Simulation summary

Calculations on Ti2NbN3 in Immm with PBE yield a V/N of 10.0 Å^3/atom.
With PBE, we obtain for AuFeP in P-62m, No. 189 a V/N of 15.4 Å^3/atom.
With PW91, we obtain for LaBi₂ in Cmce, No. 64 a V/N of 33.8 Å^3/atom.
Calculations on TiS2 in P-3m1 (-1.2% uniaxial strain along [1-100]) with PBE+D3(BJ) yield a V/N of 17.8 Å^3/atom. As measured, unstrained TiS2 (P-3m1) has a volume of 18.96 Å³/atom (diffraction).
Calculations on NiAs-type AlAs in P6₃/mmc, No. 194 with PBEsol yield a V/N of 18.1 Å^3/atom. As measured, AlAs (F-43m) has a volume of 22.67 Å³/atom (diffraction).
Calculations on HfNbAs4 in Cm with PBEsol yield a V/N of 18.4 Å^3/atom.
Calculations on SbVTe₄ in Pmn2₁, No. 31 (-2% biaxial strain in the (001) plane) with PBE+D3(BJ) yield a V/N of 26.0 Å^3/atom.
Calculations on tetragonal PdS with PBEsol yield a V/N of 16.9 Å^3/atom. In the lab, it shows a volume of 17.08 Å³/atom (diffraction).
Calculations on In₂TeS in Ima2, No. 46 with PBEsol yield a V/N of 27.7 Å^3/atom.
Calculations on β-FeP₄ (-4.5% biaxial strain in the (001) plane) with PET-OMat-S (machine-learned potential) yield a V/N of 13.5 Å^3/atom. In experiments on unstrained FeP4 (C2/c), the volume is 14.55 Å³/atom (diffraction).
Calculations on InGa₃S₄ in P3m1, No. 156 with PBE+D3(BJ) yield a V/N of 22.7 Å^3/atom.
With PET-MAD-S 1.6 (machine-learned potential), we obtain for NbSiC₂ in R3m, No. 160 a V/N of 12.2 Å^3/atom.
With GFN1-xTB (tight binding), we obtain for Ga₂Al₂PAs₃ in Cm, No. 8 (+1% uniaxial strain along [100]) a V/N of 22.6 Å^3/atom.
With PBE+U, we obtain for RbMnPtF5 in Imma a V/N of 17.2 Å^3/atom.
Calculations on ZrWSi₂ in Pmmm, No. 47 with LDA yield a V/N of 15.4 Å^3/atom.
Calculations on Cs₂Pb₂Cl₃Br₃ in P-4m2, No. 115 with PBEsol yield a V/N of 38.0 Å^3/atom.
Calculations on Y₂InGaO₆ in R3, No. 146 with LAK yield a V/N of 13.2 Å^3/atom.
Calculations on Hg2Re2O7 in Fd-3m with PET-OMat-S (machine-learned potential) yield a V/N of 13.1 Å^3/atom.
With PBE, we obtain for KGdIr2Se6 in P4/mmm (+2.4% biaxial strain in the (001) plane) a V/N of 24.6 Å^3/atom.
With PBE, we obtain for ScAl₇N₈ in Pm, No. 6 a V/N of 11.1 Å^3/atom.
With PET-OMat-S (machine-learned potential), we obtain for NaS in P-62m, No. 189 (at 6 GPa) a V/N of 19.6 Å^3/atom. Experiment gives NaS (R-3m) at ambient pressure a volume of 26.23 Å³/atom (diffraction).
With PET-OMat-S (machine-learned potential), we obtain for BaSrTi₂O₆ in Amm2, No. 38 a V/N of 12.9 Å^3/atom.
With PBE, we obtain for HfO₂ in P4₂/nmc, No. 137 a V/N of 11.3 Å^3/atom. As measured, HfO2 (P21/c) has a volume of 11.53 Å³/atom (diffraction).
With PBEsol, we obtain for Ga4SbP4As in R3m a V/N of 22.3 Å^3/atom.